[DFT-r2SCAN] hcp Sc in P6₃/mmc: atomic volume = 25 Å³ per atom; vs measured: volume 24.81 Å³/atom (diffraction)
[r2SCAN0] Sn₂P₂S₆ in Pc (remark: it relaxed far from the starting structure): atomic volume = 25 Å³ per atom; vs measured: volume 22.86 Å³/atom (diffraction)
[PET-OMat, harmonic, on a structure that the potential relaxed and DFT didn't] perovskite KCuF₃ in I4/mcm (remark: without LO-TO splitting): highest optical phonon frequency at Γ = 455 cm^-1
[DFT-PBEsol] Ba₃InS₄Cl in I4/mcm: formation energy per atom = -1.8 eV atom⁻¹
[AM05] K2O2 in Cmce: calculated minimum direct band gap = 2.63 eV
[r2SCANh] LBO (LiB₃O₅): formation energy per atom = -2.6 eV atom⁻¹; vs measured: formation enthalpy -2335.9 kJ/mol (orthorhombic, 298 K)
[G₀W₀@r2SCAN] CaZnOS in P6₃mc, on the r2SCAN structure: calculated E_gap = 4.6 eV; vs measured: band gap 4.27 eV (powder, diffuse reflectance)
[r2SCAN+rVV10] Ba₃Gd₂P₄S₁₆ in Pbcn: energy of cohesion = 4.54 eV atom⁻¹
[DFT-r2SCAN] Bi12GeO20 in I23, on the r2SCAN+D4 structure (remark: of the electrons alone, at long wavelengths): refractive index (RI) = 2.40, double refraction = 0.000; vs measured: refractive index 2.55
[r2SCAN0] scheelite-type SrMoO4 in I41/a: clamped-ion dielectric permittivity ε(∞) = 3.22
[HSE06+D3] LaV₂Al₂₀ in Fd3̄m: atomic volume = 16 Å³ per atom; vs measured: volume 16.99 Å³/atom (diffraction)
[evGW0] α-NaSbS₂, on the r2SCAN structure: calculated E_gap = 2.1 eV; vs measured: band gap 1.73 eV (monoclinic, powder, 300 K, UV-Vis diffuse reflectance)
[DFT-PBE] zinc-blende InSb in F-43m: ωTO(Γ) = 165 cm^-1; vs measured: zone-centre TO phonon 185 cm⁻¹ (zincblende, k = 0)
[r2SCAN0] Tl₂SnS₃ in C2/m: atomic volume = 28 Å³ per atom; vs measured: volume 27.15 Å³/atom (diffraction)
[PBE+D3] tetragonal scheelite BiVO₄: formation energy per atom = -2.0 eV atom⁻¹
[HSEsol] BiPS₄ in Ibca: calculated E_gap = 2.2 eV
[CAM-B3LYP] Nd₃Ga₃Ge₂O₁₀S₃ in P6̄2c, on the r2SCAN structure (remark: 4f levels left out): calculated E_gap = 7.6 eV
[vdW-DF2] α-Bi₂O₃ in P2₁/c: P-wave velocity = 3.13 km s⁻¹, vT = 1.77 km s⁻¹, characteristic Debye temperature Θ = 219 K; vs measured: Debye temperature 316 K (α)
[DFT-r2SCAN] ZnTe in F-43m, on the r2SCAN+rVV10 structure: clamped-ion dielectric permittivity ε(∞) = 7.83; vs measured: electronic permittivity 7.4
[revTPSS] L12 Cu₃Au in Pm3̄m: length of lattice vector a = 3.709 Å; vs measured: a = 3.746 Å (polycrystal, X-ray diffraction)
[DFT-HSE06] ε-FeSi in P2₁3: calculated E_gap = 0.3 eV; vs measured: band gap 0.06 eV (electrical transport)
[r2SCAN+U] Magnéli phase Ti₄O₇ (remark: in its own antiferromagnetic order): magnetization M = 0.0 μB/atom
[revTPSS] Zr2Ga in I4/mcm: atomic volume = 20 Å³ per atom; vs measured: volume 20.39 Å³/atom (diffraction)
[BEEF-vdW] L12 Zr₃Al: Zr spin moment = 0.00 Bohr magnetons